DFT-r2SCAN run on hafnium titanium zinc nitride (HfTiZnN) [P6₃mc, #186] finished: Ep,mid/Ep,max of the three principal plasma energies = 1, solar-weighted absorptance of a planar surface = 45 %, visible light transmittance of a film 200 nm thick = 0.00 %, plasmonic FOM (−Re ε/Im ε) at 555 nm = 0.00, reflectance at 555 nm = 49 %, polarization contrast in reflectance at 555 nm = 3 points
DFT-r2SCAN run on NpIr2 [Fd-3m] finished: cell volume per atom = 18.1 Å^3/atom; vs experiment: volume 17.46 Å³/atom (diffraction)